Computed values

| Compound | Symmetry | System | Theory | Remark | Calculated VBM–CBM gap [eV] | experiment |
|---|---|---|---|---|---|---|
| trigonal SrBa$_2$Sb$_2$ | P$\bar{3}$m1, trigonal | - | hybrid DFT (HSE06) | - | 0.6 | - |
| RbCdF2Cl | P4mm | - | hybrid DFT (HSE06) | - | 5.0 | - |
| monoclinic ordered SrCaMgAs$_{0.5}$P$_{1.5}$ | Cm, monoclinic | +2.25% [001]/[010] shear strain | DD-r²SCANH | - | 2.1 | - |
| tetragonal VNbBr$_6$ | I4/mmm, tetragonal | - | DFT (PBEsol) | - | 0.0 | - |
| GeSi5 | P2/m | - | hybrid DFT (HSE06) | - | 1.1 | - |
| MgZn3S2Te2 | Amm2 | - | DFT (PBEsol) | - | 0.9 | - |
| tetragonal ordered K$_2$Sr$_2$As$_{0.5}$P$_{0.5}$Bi | I4mm, tetragonal | - | evGW0@r²SCAN | - | 1.7 | - |
| tetragonal MgBaRb$_2$Sb$_2$ | P$\bar{4}$m2, tetragonal | - | AK13 | - | 1.9 | - |
| monoclinic HfSn$_2$GeN$_4$ | Cm, monoclinic | - | hybrid DFT (HSE06) | - | 1.8 | - |
| tetragonal InAg$_2$Pt | I$\bar{4}$m2, tetragonal | - | DFT (LDA) | doubtful: it relaxed to a cell whose proportions differ from the given one's by over 8% | 0.0 | - |
| Mg3Ga2O6 | R3m | -2.4% biaxial strain in the (0001) plane | r²SCANh | - | 4.5 | - |
| rhombohedral ordered Ga$_{0.25}$Al$_{0.75}$N | R$\bar{3}$m, rhombohedral | - | DFT (PBEsol) | - | 3.1 | Ga0.25Al0.75N (alloy, wurtzite, P63mc): band gap = 5.25 eV (film, 300 K, deep-UV photoluminescence) |